When In3GaS3Se3 [R3, #146] ((0001)-plane biaxial strain: -2%) is calculated with DFT-LDA, the calculated bandgap is 0.0 eV.

When 3R-MoS2 [R3m] (+2% uniaxial strain along [1-100], other dimensions held) is calculated with PBE0, the calculated bandgap is 2.1 eV.

When Ca2La4Sn2AsN [I4/mmm, #139] is calculated with HSE06 hybrid DFT, the calculated bandgap is 0.0 eV.

When HfZr4Se10 [P-3m1, #164] (uniaxial [11-20] strain of +3%, laterally clamped) is calculated with PBE0-1/3, the calculated bandgap is 2.1 eV.

When 4H-SnS2 (+0.75% shear deformation between [1-100] and [11-20]) is calculated with HISS+SOC, the calculated bandgap is 2.6 eV. When unstrained SnS2 (4-layer polytype, P63mc) is measured, the band gap is 2.22 eV (optical absorption).

We ran DD-PBE0 on CdScAsS [R3m, #160] and found that its calculated bandgap is 2.3 eV.

We ran DD-RSH-CAM on K2MgC2O6 [R-3m] and found that its calculated bandgap is 9.4 eV.

When AsSeCl [P63mc, #186] is calculated with DFT-LDA, the calculated bandgap is 0.9 eV.

We ran HSE06 hybrid DFT on Ba2Mg2As2O [I4/mmm, #139] and found that its calculated bandgap is 0.9 eV.

When HgZnSSe [R3m] is calculated with ωB97X, the calculated bandgap is 5.5 eV.

We ran B1WC on Na3HF2 [P-3m1, #164] and found that its calculated bandgap is 4.7 eV.

When BaMgCu [P-6m2, #187] is calculated with BLYP, the calculated bandgap is 0.0 eV.